Simulation summary

Task: estimate the DFT (r2SCAN) result for nickel germanide (NiGe₃) (space group P-3m1, #164).
Answer: V/N 18.2 Å^3/atom

Q: What does r²SCAN+U give for nickel iron hafnium oxide (NiFeHfO₅) (space group P-1, #2)?
A: The V/N is 10.8 Å^3/atom.

Task: estimate the r²SCAN+rVV10 result for zinc indium tin antimonide (ZnIn₂SnSb₄) (space group Pc, #7).
Answer: V/N 32.8 Å^3/atom

Task: estimate the r²SCAN+rVV10 result for lead titanium oxide (Pb₂TiO₅) (space group Pnma, #62).
Answer: V/N 14.3 Å^3/atom

Task: estimate the r²SCAN+rVV10 result for yttrium ruthenium gallium antimonide (YRuGaSb₃) (space group P4/nmm, #129).
Answer: V/N 21.9 Å^3/atom

Task: estimate the DFT (r2SCAN) result for BeGa₂GeN₄ (space group C222₁, #20).
Answer: V/N 10.7 Å^3/atom

Q: What does DFT (r2SCAN) give for silver zinc fluoride (AgZn₂F₆) (space group P2₁/c, #14)?
A: The V/N is 12.5 Å^3/atom.

Task: estimate the r²SCAN+U+rVV10 result for bismuth nickel hafnium oxide (Bi₂NiHfO₆) (space group P2₁/m, #11).
Answer: V/N 12.7 Å^3/atom

Q: What does r²SCAN+rVV10 give for cobalt gallium selenide (CoGa₂Se₃) (space group C2/m, #12)?
A: The V/N is 21.5 Å^3/atom.

Task: estimate the DFT (r2SCAN) result for Al7C (space group P3).
Answer: V/N 15.1 Å^3/atom

Q: What does DFT (r2SCAN) give for barium lanthanum oxide (BaLa₃O₃) (space group P3m1, #156)?
A: The V/N is 26.4 Å^3/atom.

Task: estimate the DFT (r2SCAN) result for Fe₄AlGeSi₄ (space group Pmma, #51) (non-spin-polarized).
Answer: V/N 11.9 Å^3/atom

Task: estimate the DFT (r2SCAN) result for calcium zinc tin nitride (CaZnSnN₂) (space group P2₁/c, #14).
Answer: V/N 14.7 Å^3/atom

Q: What does DFT (r2SCAN) give for barium iridium sulfide (Ba₂Ir₂S₅) (space group P2₁/m, #11)?
A: The V/N is 24.0 Å^3/atom.

Task: estimate the r²SCAN+rVV10 result for CBi (space group C2/m, #12).
Answer: V/N 28.1 Å^3/atom

Q: What does r²SCAN+U give for Sr₂YMn₂FeO₉ (space group P3, #143)?
A: The V/N is 11.2 Å^3/atom.

Task: estimate the DFT (r2SCAN) result for CaFe₄As₁₂ skutterudite (non-spin-polarized).
Answer: V/N 16.7 Å^3/atom

In experiments on ZrO2 (P21/c), the volume is 11.70 Å³/atom (diffraction).
Task: estimate the r²SCAN+rVV10 result for ZrO₂ (zirconium(IV) oxide) (space group P2₁/m, #11) (non-spin-polarized).
Answer: V/N 11.4 Å^3/atom

Q: What does DFT (r2SCAN) give for Cu2RhTiO6 (space group R-3m)?
A: The V/N is 10.2 Å^3/atom.

Q: What does DFT (r2SCAN) give for strontium yttrium gallium telluride (SrYGaTe₄) (space group P2₁/m, #11)?
A: The V/N is 37.0 Å^3/atom.

Q: What does optB86b-vdW give for As₂TeSeS (space group Cc, #9)?
A: The V/N is 28.8 Å^3/atom.

Q: What does DFT (r2SCAN) give for intermetallic Sc₂Zr (space group Cmcm, #63)?
A: The V/N is 24.2 Å^3/atom.

Task: estimate the DFT (r2SCAN) result for hafnium gallium nitride (Hf₂Ga₂N) (space group P-3m1, #164).
Answer: V/N 15.6 Å^3/atom

Q: What does r²SCAN+rVV10 give for PbZr3O2 (space group Immm)?
A: The V/N is 16.6 Å^3/atom.

Q: What does r²SCAN+rVV10 give for Ti₂VSiP₅ (space group Pmmn, #59)?
A: The V/N is 13.8 Å^3/atom.

Q: What does DFT (r2SCAN) give for strontium tantalum hydride (SrTa₂H₆) (space group Fd-3m, #227)?
A: The V/N is 10.0 Å^3/atom.

Task: estimate the DFT (r2SCAN) result for CaZrSe₃ (calcium zirconium selenide) (space group P2₁/m, #11).
Answer: V/N 28.1 Å^3/atom

Task: estimate the DFT (r2SCAN) result for Eu3Dy2Si3 (space group C2/m).
Answer: V/N 26.4 Å^3/atom

Q: What does r²SCAN+rVV10 give for Ga₃SbAs₂ (space group I-4m2, #119)?
A: The V/N is 24.4 Å^3/atom.

Q: What does r²SCAN+U give for CrBF₆ (space group P-1, #2)?
A: The V/N is 12.2 Å^3/atom.

Q: What does DFT (r2SCAN) give for BaB₃C₂N (space group Amm2, #38)?
A: The V/N is 13.5 Å^3/atom.

Q: What does r²SCAN+U give for KBaLaTi2ReO9 (space group P3m1)?
A: The V/N is 12.4 Å^3/atom.